{"formula": "AgBaSi", "sg": "#71", "case": "neutral Ba vacancy, calculated in a cell of 24 atoms", "xc": "GGA-PBEsol", "density of states within about 0.4 eV of the Fermi level [states/eV per atom]": 0.594}
{"formula": "Zr2Co2Ga", "sg": "C2/m", "xc": "GGA-PBEsol", "remark": "doubtful: it relaxed to a cell whose proportions differ from the given one's by over 8%", "volume [Å³ per atom]": 15}
{"formula": "Co3MoTi4(110) surface", "sg": "#123", "case": "10.7-Å-thick slab", "xc": "HSE12", "remark": "doubtful: it includes the strain energy of another functional's geometry", "surface energy [J/m²]": 2.1}
{"formula": "hexagonal ZnSe", "case": "Fe substituting for Zn, dopant: Fe, 12.5%", "xc": "HISS", "calculated widest gap near the Fermi level [eV]": 2.804, "calculated gap between filled and empty levels [eV]": 2.804, "net spin moment of the cell [μB]": 4, "largest spin moment on one atom [μB]": 3.638, "measured": "undoped ZnSe (P63mc): band gap = 2.87 eV (single crystal, 15 K, optical transmission)"}
{"formula": "Pb4BaTe4S", "sg": "#71", "xc": "PET-OMat-S (machine-learned potential)", "bulk modulus [GPa]": 37}
{"formula": "ordered Sc3SiTe1.5Se0.5", "sg": "#2", "case": "neutral Te-on-Sc antisite defect (next to 1 Se, 2 Si and 3 Te), calculated in a cell of 36 atoms", "xc": "r²SCAN", "density of states within about 0.4 eV of the Fermi level [states/eV per atom]": 0.351}
{"formula": "CaMg5Se6", "sg": "P31m", "xc": "r²SCAN", "remark": "doubtful: the cell and its end members may not have kept one structure", "energy of mixing from MgSe and CaSe in the P63mc structure [meV/atom]": 32.23}
{"formula": "HgBaKSb", "sg": "#216", "xc": "HSE", "volume [Å³ per atom]": 36}